DFT results

* EuMg2Sb2 [P-3m1]: GGA-PBE ΔEf -0.75 eV/atom
* Ti2AlC MAX phase [P63/mmc, hexagonal]: LAK (remark: without LO-TO splitting) ω_max(Γ) 653 cm⁻¹
* Cr3B4 [Immm, orthorhombic]: LAK atomic volume 8.5 Å3/atom; vs experimental value: volume = 8.20 Å³/atom (diffraction)
* Cu2ZnSiS4 [Pmn21]: optB86b-vdW ΔEf -0.59 eV/atom
* AsSeI [P21/c, monoclinic]: vdW-DF-cx ΔEf -0.17 eV/atom
* Re2C [P63/mmc]: BEEF-vdW atomic volume 11.7 Å3/atom
* spinel HgCr2Se4: HSE06 atomic volume 22.6 Å3/atom
* BaGd2CuO5 [Pnma, orthorhombic]: GGA-PBE ΔEf -2.63 eV/atom
* body-centered cubic V: r²SCAN μ_spin(V) 0.00 μ_B
* SrGa2S4 [Fddd, orthorhombic]: GGA-PBE ΔEf -1.18 eV/atom
* AlTi4N3 MAX phase: PET-OMAD, harmonic, on a structure that the potential relaxed and DFT didn't (remark: without LO-TO splitting) ω_max(Γ) 621 cm⁻¹; vs experimental value: highest zone-centre phonon = 592 cm⁻¹ (300 K, Raman scattering)
* layered perovskite Sr2TiO4: GGA-PBEsol ΔEf -3.16 eV/atom; vs experimental value: formation enthalpy = -3.387 eV/atom (298 K, Kubaschewski's thermochemical tables)
* Co2FeSi [Fm-3m]: PET-OMat (a learned potential that was trained on PBE), at its own relaxed structure and not DFT's ΔEf -0.37 eV/atom; vs experimental value: formation enthalpy = -154 kJ/mol (powder, 298 K, high-temperature direct synthesis calorimetry)
* KAl3(SO4)2(OH)6 [R-3m, rhombohedral]: optB86b-vdW vL 6.99 km s⁻¹, transverse sound velocity vt 4.36 km s⁻¹, TD 667 K
* double perovskite Ca2InNbO6: B3LYP unit-cell edge length a 5.555 Å, b 5.754 Å, c 9.733 Å, ∠(a, c) 124.93 degrees
* rocksalt HfC: r2SCAN0 C33 541 GPa, C44 207 GPa, C66 207 GPa; vs experimental value: C44 = 180 GPa